Q: What does PBE+U give for MgMnTi2O6 [R3]?
A: The net moment is 0.00 μB/atom.

Experiment gives TiH2 (I4/mmm) a bulk modulus of 146 GPa (powder, synchrotron X-ray diffraction in a diamond anvil cell to 34 GPa).
Q: What does MACE-MPA-0 (machine-learned potential) give for delta-TiH₂ [#225] (remark: doubtful: the cell is unstable against strain in DFT)?
A: The bulk modulus is 162 GPa.

Q: What does r²SCAN give for HfZr₂O₆ [#164]?
A: The volume is 10.9 Å³/atom.

Q: What does DFT-LDA give for TaGeC₂ [#156] (P3m1 order with 12% unlike pairs)?
A: The energy of formation is 0.25 eV/atom.

Task: estimate the r²SCAN result for MoSi2-type Au2Al [I4/mmm].
Answer: density of states within about 0.2 eV of the Fermi level 0.221 states/eV per atom and mean Fermi velocity 12.33 10⁵ m/s

Q: What does GGA-PBEsol give for TiPd2Zn [P4/mmm] (+1% biaxial strain in the (001) plane)?
A: The lattice constant a is 3.252 Å, the lattice constant c is 5.565 Å, the density is 9.201 g/cm³, the mean distance to the nearest neighbour is 2.687 Å, the shortest distance from Zn to its first shell of neighbours is 2.686 Å and the longest distance from Zn to its first shell of neighbours is 2.783 Å.

Q: What does PBE+D3(BJ) give for PtMoS4 [P-6m2]?
A: The density is 6.465 g/cm³, the mean distance to the nearest neighbour is 2.419 Å, the lattice constant a is 3.246 Å, the lattice constant c is 11.80 Å and the mean distance from the Pt site to its 6 nearest neighbours is 2.414 Å.

Q: What does PET-OMat-S (machine-learned potential) give for Pb₃Y [#221]?
A: The elastic constant C11 is 44.53 GPa, the elastic constant C12 is 47.94 GPa and the elastic constant C44 is 12.48 GPa.

Q: What does GGA-PBE give for NbTi₆N₇ [#166]?
A: The theoretical band gap is 0.00 eV.

Task: estimate the GGA-PBE result for Ni₂HfSi₂ [#139] (+1.2% biaxial strain in the (001) plane).
Answer: strain normal to the (001) plane -1.268 %

Q: What does GFN1-xTB (tight binding) give for Ti₃NbO₈ [#12] (+1.2% biaxial strain in the (100) plane) (remark: doubtful: the average over energy may be far from the value at the Fermi level itself, and can even change the other way)?
A: The density of states within about 0.4 eV of the Fermi level is 0.404 states/eV per atom.

Q: What does MACE-MPA-0 (machine-learned potential) give for Ir₂WNbO₈ [#6] (remark: doubtful: it relaxed to a cell whose proportions differ from the given one's by over 8%; without LO-TO splitting)?
A: The top optical phonon is 636 cm-1.